Simulation summary

Compound; Symmetry; System; experiment; Theory; Remark; Result
TiNbRu2; P4/mmm; -; -; PBEsol; -; "D_calc 9.653 g/cm3; mean nearest-neighbour distance 2.652 Å; a 3.053 Å; lattice parameter c 6.328 Å; mean distance between the niobium site and the 14 closest atoms 2.883 Å"
NaZn13; Fm-3c; -; -; RPBE; -; electronic density of states near the Fermi level (within about 0.4 eV) 0.157 states/eV per atom
SnMgO2; P4mm; -; -; LDA; -; theoretical bandgap 1.4 eV
InAlAsSb; Pm; under uniaxial strain of +0.75% in the [100] direction; -; PBE+D3; -; mean atomic volume 29 A^3/atom
CuInBr4; C2/m; -; -; SevenNet-l3i5+D3(BJ) (machine-learned potential); -; mean atomic volume 27 A^3/atom
MoSb2; Pnnm; -; -; optB86b-vdW; -; electronic density of states near the Fermi level (within about 0.4 eV) 0.872 states/eV per atom
KScZr2O6; Amm2; -; -; PBEsol; -; "a 8.196 Å; lattice constant b 5.684 Å; lattice parameter c 5.979 Å; D_calc 4.322 g/cm3; mean nearest-neighbour distance 2.085 Å"
PtRuNi2Si4; Pm; (001) plane strained biaxially by +1.6%, remaining dimensions unchanged; -; r2SCAN; -; "electronic density of states near the Fermi level (within about 0.2 eV) 0.296 states/eV per atom; strain energy 8.594 meV atom⁻¹; direction-averaged in-plane stress σ_ip (positive for tension) 6.407 GPa"
C; R-3m; -1% (0001) biaxial strain; unstrained C (Fd-3m): volume = 5.67 Å³/atom (313 K, diffraction); LDA; -; mean atomic volume 9 A^3/atom
In2Al3BN6; P3m1; -; -; HSE06; -; theoretical bandgap 1.1 eV
HfMo2N3; C2/m; under uniaxial strain of -1.6% in the [010] direction; -; PBE; -; mean atomic volume 11 A^3/atom
SnCdSeTe; -; sheet, on the lattice of SnGeSeTe; -; WC; doubtful; WF 4.6 eV